Calculated properties

With RS-DDH, we obtain for MgAl2SeSTe2 (P1) a calculated bandgap energy of 2.99 eV.
With HSE06, we obtain for wurtzite CdS (P63mc) (+1.5% biaxial strain in the (11-20) plane) a calculated bandgap energy of 2.02 eV. In experiments on unstrained CdS (wurtzite, P63mc), the band gap is 2.5 eV.
With HSE06, we obtain for HfFe2Sn (Fm-3m) a calculated bandgap energy of 1.57 eV.
Calculations on ZrMoS4 (Pm) with HISS+SOC (remark: doubtful) yield a calculated bandgap energy of 0.30 eV.
With PBEsol, we obtain for HfNbNi (P4/nmm) a calculated bandgap energy of 0.00 eV.
Calculations on β-tin Ge with vdW-DF3-opt2 yield a calculated bandgap energy of 0.00 eV.
With DD-RSH-CAM, we obtain for SrTiBr6 (R-3m) a calculated bandgap energy of 4.52 eV.
With DD-RSH-CAM, we obtain for NaLuS2 (R-3m) (-3% biaxial strain in the (0001) plane) a calculated bandgap energy of 3.67 eV.
With DD-PBE0, we obtain for wurtzite AlSb ((0001) plane strained biaxially by -2.25%, remaining dimensions unchanged) a calculated bandgap energy of 1.41 eV. Experimentally, unstrained AlSb (F-43m) has a band gap of 1.63 eV (300 K, bulk).
Calculations on Rb2InBiCl6 (R3) with CAM-B3LYP yield a calculated bandgap energy of 5.84 eV.
Calculations on HfZrTiN3 (P3m1) with SCAN yield a calculated bandgap energy of 0.00 eV.
With r²SCAN+rVV10, we obtain for FeTaO4 (I-4m2) (-3.6% biaxial strain in the (001) plane, other dimensions held) a calculated bandgap energy of 1.66 eV.
With GW (G0W0@r²SCAN), we obtain for MgGeO3 (P2_1/m) a calculated bandgap energy of 6.33 eV. Experimentally, MgGeO3 (Pbca) has an optical gap of 5.68 eV (polycrystal, 295 K, diffuse reflectance).
With r²SCAN+D4, we obtain for Ba6Se3TeS2 (C2/m) a calculated bandgap energy of 2.22 eV.
Calculations on Lu2BiSbO8 (C2) with r2SCAN yield a calculated bandgap energy of 1.49 eV.
With r2SCAN, we obtain for Rb2ZrClI3Br2 (Cm) (uniaxial strain ∥ [001]: +3%) a calculated bandgap energy of 2.26 eV.
With HSE06, we obtain for LaCuAl2Ga (Fmm2) a calculated bandgap energy of 0.00 eV.
With HISS, we obtain for CuNi4AlP (P4/mmm) (lattice parameters set to PdNi4AlP values) a calculated bandgap energy of 0.00 eV.
Calculations on ScBiO3 (Cc) with HSE06 yield a calculated bandgap energy of 4.00 eV.
With PBEsol, we obtain for Sr2BN2Br (R-3m) a calculated bandgap energy of 2.41 eV.
Calculations on Sc2O (P63mc) (on the lattice of Sc2N) with HSE06 yield a calculated bandgap energy of 0.00 eV.
With LDA (VWN), we obtain for Na2CdZnP2 (P-6m2) (remark: doubtful: the gap is so narrow that the bands may be crossed or inverted) a calculated bandgap energy of 0.08 eV.
Calculations on MgHfAu2 (Fm-3m) with AM05 yield a calculated bandgap energy of 0.00 eV.
With LDA, we obtain for S (Cmcm) (at a pressure of 6 GPa) a calculated bandgap energy of 0.64 eV. As measured, S (orthorhombic, Fddd) at ambient pressure has a band gap of 2.6 eV.